{"formula": "ordered ZnSe0.5Te0.5", "sg": "R3m, rhombohedral", "xc": "Stillinger-Weber (force field)", "volume [Å³/atom]": 25.6}
{"formula": "rock-salt barium monosulfide", "sg": "Fm-3m, cubic", "xc": "GGA-PBE", "computed band gap [eV]": 2.22, "experiment": "band gap = 4.0 eV"}
{"formula": "NbSSe", "case": "two-dimensional structure", "xc": "GGA-PBE", "density of states within about 0.2 eV of the Fermi level [states/eV per atom]": 0.934}
{"formula": "K6MnSe4", "sg": "P63mc, hexagonal", "case": "AFM, alternating (0001) planes", "xc": "r2SCAN0", "computed band gap [eV]": 3.49}
{"formula": "C3Si", "sg": "P3m1, trigonal", "case": "shear strain of +3.6% between the [0001] and [1-100] directions", "xc": "GGA-PBE", "computed smallest direct gap [eV]": 3.455}
{"formula": "LaCN2Cl", "sg": "P21/m, monoclinic", "case": "ε_biax = +3% in the (001) plane", "xc": "GGA-PBE", "computed smallest direct gap [eV]": 3.472}
{"formula": "tin(IV) oxide", "sg": "P3121, trigonal", "xc": "HSEsol", "computed smallest direct gap [eV]": 3.336, "experiment": "SnO2 (P42/mnm): band gap = 3.6 eV (bulk)"}
{"formula": "CsRbTiF6", "sg": "P3m1, trigonal", "xc": "PET-MAD-S 1.6 (machine-learned potential)", "volume [Å³/atom]": 17.2}
{"formula": "Pb2Si3C4Ge", "sg": "R3m", "xc": "PET-MAD-S 1.6 (machine-learned potential)", "remark": "doubtful: it includes the strain energy of another functional's geometry", "energy of formation [eV/atom]": 0.47}
{"formula": "ordered ZnS0.5Te0.5", "sg": "R3m, rhombohedral", "xc": "GGA-PBE", "shear modulus (Hill average) [GPa]": 25.51, "Young's modulus (Hill average) [GPa]": 65.87, "elastic constant C11 [GPa]": 90.34, "elastic constant C12 [GPa]": 33.91, "elastic constant C13 [GPa]": 30.41}
{"formula": "montroydite (mercury monoxide)", "sg": "Pnma, orthorhombic", "case": "shear strain of +1.5% between the [001] and [100] directions", "xc": "HSE06@PBE", "computed smallest direct gap [eV]": 2.710}
{"formula": "ordered ZnSe0.25Te0.75", "sg": "P4mm, tetragonal", "xc": "rev-vdW-DF2", "density [g/cm³]": 5.741, "mean distance to the nearest neighbour [Å]": 2.658, "lattice constant a [Å]": 4.234, "lattice constant c [Å]": 11.67, "mean distance from the Zn site to its 8 nearest neighbours [Å]": 2.835}
{"formula": "PbCd2V2O8", "sg": "R-3m, rhombohedral", "xc": "r²SCAN", "net moment [μB/atom]": 0.00}
{"formula": "Mg2SnGeO6", "sg": "R3, rhombohedral", "xc": "RPBE", "hole mass (harmonic mean over directions) [m_e]": 1.971}
{"formula": "Sc2AlN3", "sg": "P-3m1, trigonal", "case": "at the lattice parameters of Sc2GaN3", "xc": "HSEsol", "computed band gap [eV]": 1.44}
{"formula": "silicon(IV) oxide", "sg": "P3121, trigonal", "case": "at 9 GPa", "xc": "HSE", "computed smallest direct gap [eV]": 8.399, "experiment": "SiO2 (P42/mnm) at ambient pressure: optical gap = 8.75 eV (single crystal, 290 K, optical absorption threshold)"}